Simulation summary

Mn3SnN in R-3m, +0.5% biaxial strain in the (0001) plane / PET-OMat-S (machine-learned potential) / volume: 12.4 Å³ per atom
HgZn3Se2Te2 in Pmm2, -1% biaxial strain in the (001) plane / PET-OMat-S (machine-learned potential) / volume: 28.0 Å³ per atom
RbGeBrI2 in Cm / DFT-PBEsol / lattice constant a: 8.463 Å / lattice constant b: 8.280 Å / lattice constant c: 5.546 Å / density: 4.210 g/cm³ / mean distance to the nearest neighbour: 2.879 Å / β of the conventional cell: 93.37 °
Sc3BAl2N6 in Amm2 / DFT-PBEsol / energy of formation: -1.24 eV per atom
Hf6CN5 in C2/m / DFT-r2SCAN / density of states within about 0.4 eV of the Fermi level: 0.249 states/eV per atom
GeO, 2D sheet / DFT-PBE / mean in-plane Young's modulus of the sheet: 28.58 N/m
rhombohedral B13C2, -0.75% biaxial strain in the (10-10) plane / DFT-PBE / density of states within about 0.4 eV of the Fermi level: 0.204 states/eV per atom / energy relative to the unstrained cell: 1.597 meV/atom / mean in-plane stress, positive in tension: -3.990 GPa
Ruddlesden-Popper Sr2SnO4 in I4/mmm, -2% biaxial strain in the (100) plane / PBE+D3 / calculated smallest direct gap: 3.445 eV [measured: unstrained Sr2SnO4 (Cmce): optical gap 4.6 eV (roughly, at an unstated temperature, by optical absorption)]
MgCd3S2Se2 in Amm2, -2.4% biaxial strain in the (010) plane / DFT-PBEsol / mean electron mass: 0.12 electron masses
CoFe in P-3m1 / MEAM (force field) / volume: 11.4 Å³ per atom [measured: CoFe (Pm-3m): volume 11.66 Å³/atom (diffraction)]
PtS2 in P-3m1, +2% biaxial strain in the (0001) plane / PBE+D3(BJ) / energy relative to the unstrained cell: 10.06 meV/atom / mean in-plane stress, positive in tension: 4.751 GPa
BaSrTi2O6 in Pm / LDA+U (remark: doubtful) / hole mass (harmonic mean over directions): 1.415 m_e